{"formula": "rhombohedral ZrH2Te", "sg": "R3m", "xc": "DFT (r2SCAN)", "ΔHf [eV/atom]": -0.68}
{"formula": "hexagonal Zr6RuAl2", "sg": "P-62m", "xc": "DFT (r2SCAN)", "ΔHf [eV/atom]": -0.40}
{"formula": "orthorhombic Ag4AuZn", "sg": "Amm2", "xc": "DFT (r2SCAN)", "ΔHf [eV/atom]": -0.03}
{"formula": "tetragonal Ta4GaGe", "sg": "P4/mcc", "xc": "DFT (r2SCAN)", "ΔHf [eV/atom]": -0.33}
{"formula": "tetragonal Ba5InSi2", "sg": "I4/mcm", "xc": "DFT (r2SCAN)", "ΔHf [eV/atom]": -0.48}
{"formula": "tetragonal SrPd2AuGe", "sg": "P4/nmm", "xc": "DFT (r2SCAN)", "ΔHf [eV/atom]": -0.66}
{"formula": "K2PdF6", "sg": "P-3m1", "experiment": "formation enthalpy = -2040 kJ/mol (at 298 K, by solution calorimetry)", "xc": "DFT (r2SCAN)", "ΔHf [eV/atom]": -2.33}
{"formula": "Na4PuO4(OH)3·2H2O", "sg": "P-1", "xc": "DFT (r2SCAN)", "ΔHf [eV/atom]": -1.63}
{"formula": "hexagonal V5P3N", "sg": "P6_3/mcm", "xc": "DFT (r2SCAN)", "ΔHf [eV/atom]": -0.93}
{"formula": "cubic NbCr4Sn", "sg": "F-43m", "xc": "DFT (r2SCAN)", "ΔHf [eV/atom]": 0.22}
{"formula": "cubic Pd4In3Sn", "sg": "Im-3m", "xc": "DFT (r2SCAN)", "ΔHf [eV/atom]": -0.51}
{"formula": "monoclinic PuVF6", "sg": "C2/m", "xc": "r2SCAN+U", "ΔHf [eV/atom]": -3.62}
{"formula": "Pd8Au2In", "sg": "C2/m", "xc": "DFT (r2SCAN)", "ΔHf [eV/atom]": -0.24}
{"formula": "Lu2Cu(SO4)2(TeO3)2", "sg": "P-1", "xc": "DFT (r2SCAN)", "ΔHf [eV/atom]": -1.96}
{"formula": "orthorhombic Y2CoPt", "sg": "Pmc2_1", "xc": "DFT (r2SCAN)", "ΔHf [eV/atom]": -0.67}
{"formula": "cubic Y6Al2CN", "sg": "Fm-3m", "xc": "DFT (r2SCAN)", "ΔHf [eV/atom]": -0.81}
{"formula": "MgRh2Al", "sg": "P4/mmm", "xc": "DFT (r2SCAN)", "ΔHf [eV/atom]": -0.89}
{"formula": "rhombohedral Li3Y3USe8", "sg": "R-3m", "xc": "r2SCAN+rVV10", "ΔHf [eV/atom]": -1.85}
{"formula": "rhombohedral MgNi3Sn3", "sg": "R-3", "xc": "DFT (r2SCAN)", "ΔHf [eV/atom]": -0.16}
{"formula": "orthorhombic Mg2Rh2Ge", "sg": "Immm", "xc": "DFT (r2SCAN)", "ΔHf [eV/atom]": -0.53}
{"formula": "rhombohedral FrYbS2", "sg": "R-3m", "xc": "r2SCAN+rVV10", "ΔHf [eV/atom]": -1.89}
{"formula": "tetragonal YCr2Si2C", "sg": "P4/mmm", "xc": "DFT (r2SCAN)", "ΔHf [eV/atom]": -0.45}
{"formula": "HfNCl", "sg": "R-3m", "xc": "r2SCAN+rVV10", "ΔHf [eV/atom]": -2.20}
{"formula": "triclinic C12H18CdN10O10P2", "sg": "P-1", "xc": "r2SCAN+rVV10", "ΔHf [eV/atom]": -0.58}